Calculated properties

[HSE06 hybrid DFT] GeSb₂SeTe₃ [#160]: calculated smallest direct gap = 0.698 eV
[WC] Mg₃F₂Br₄(100) slab [#139], 11.6 Å thin film: calculated smallest direct gap = 3.587 eV
[HSE06@PBE] BiSb₃Se₃Te₃ [#8], sheet, 2 monolayers: calculated smallest direct gap = 0.614 eV
[optB86b-vdW] CdMgCl₄ [#12], sheet, 2 monolayers: calculated smallest direct gap = 4.049 eV
[DFT (PBE)] Sn₂GeSi(112̄0) slab [#160], H-passivated thin film, t = 4.3 Å: calculated smallest direct gap = 1.917 eV
[HSE06@PBE] HInO₂(110) slab [#31], 13.6 Å thin film: calculated smallest direct gap = 2.837 eV; vs observed: HInO2 (Pmn21): optical gap = 3.7 eV (at an unstated temperature, by diffuse reflectance, on a powder)
[HSE06@PBE] Ga₂PAs(112̄0) slab [#156], 5.9 Å thin film: calculated smallest direct gap = 2.017 eV; vs observed: GaP0.5As0.5 (alloy, F-43m): smallest direct gap = 2.04 eV (polycrystal, 1e+17 carriers per cm³, 300 K, electroreflectance)
[HSE06@PBE] Al₂Ga₂P₃As [#8]: calculated smallest direct gap = 2.349 eV